Calculated properties

According to DFT-r2SCAN, Al2FeY in Cmcm has a highest magnetic moment on any atom of 2.36 Bohr magnetons, a μ0M of 0.33 T, a magnitude of the spin polarization at the Fermi level of 38 % and an energy by which FM order is favored over the best competing order of 10 meV per magnetic atom. At the OFR2 level, tetragonal diiron arsenide in P4/nmm shows a highest magnetic moment on any atom of 2.58 Bohr magnetons, a μ0M of 0.00 T, a magnitude of the spin polarization at the Fermi level of 0.00 % and an energy by which FM order is favored over the best competing order of -12 meV per magnetic atom. As measured, it has an ordered moment of 1.28 μB (Cu2Sb type, for Fe, M(I) site). According to DFT-r2SCAN, Al3CrRu in P3m1 has a cell volume per atom of 16.2 Å3/atom. At the DFT-r2SCAN level, BO5SiY in P-1 shows a formation energy per atom of -3.13 eV/atom. According to DFT-r2SCAN, YAuF6 in P4/ncc has a formation energy per atom of -2.81 eV/atom. At the DFT-r2SCAN level, B2Fe2Mn in Cmmm shows a noncollinear stabilization energy relative to the most stable collinear configuration of 0.0 meV per magnetic atom, an energy gain of noncollinear order at fixed geometry of 0.0 meV per magnetic atom, a stabilisation energy of non-coplanar magnetic order with respect to the lowest-energy planar or collinear order of 0.0 meV per magnetic atom, an E(trial's own order) − E(lowest order found, collinear or not) of 0.0 meV per magnetic atom, a net magnetization per magnetic atom after relaxation of the spin directions of 2.31 Bohr magnetons and a magnetization allowing for noncollinear spins of 1.77 T. According to r2SCAN+rVV10, CsAu3Sn in Pm-3m has a cell volume per atom of 29.7 Å3/atom. According to DFT-r2SCAN, C12La21Mn8Sn7 in Fm-3m (remark: the magnetic order is undecided) has a highest magnetic moment on any atom of 2.17 Bohr magnetons, a μ0M of 0.00 T, a magnitude of the spin polarization at the Fermi level of 0.00 % and an energy by which FM order is favored over the best competing order of -13 meV per magnetic atom. At the r2SCAN+rVV10 level, AsB2 in C2/m shows a mass per unit volume of 4.20 g cm⁻³, a decomposition energy (negative if stable) of 15 meV per atom and a cohesive energy of 5.37 eV/atom. At the DFT-r2SCAN level, the (113) surface of Ti3Ir8Ga in P4/mmm shows a work function of 5.03 eV. At the DFT-r2SCAN level, Mn2SiTi in P4/mmm shows a cell volume per atom of 12.6 Å3/atom. According to r2SCAN+U, CuFeO2 in P3m1 has a highest magnetic moment on any atom of 3.54 Bohr magnetons, a μ0M of 0.00 T and an energy by which FM order is favored over the best competing order of -115 meV per magnetic atom. Experiment gives CuFeO2 (delafossite, rhombohedral, R-3m) a saturation moment per atom of 1.25 μB (powder, in a saturating field, 8 K, pulsed-field magnetization). Experiment gives CuFeO2 (R-3m) an ordered moment of 4.4 μB (for Fe, by neutron diffraction).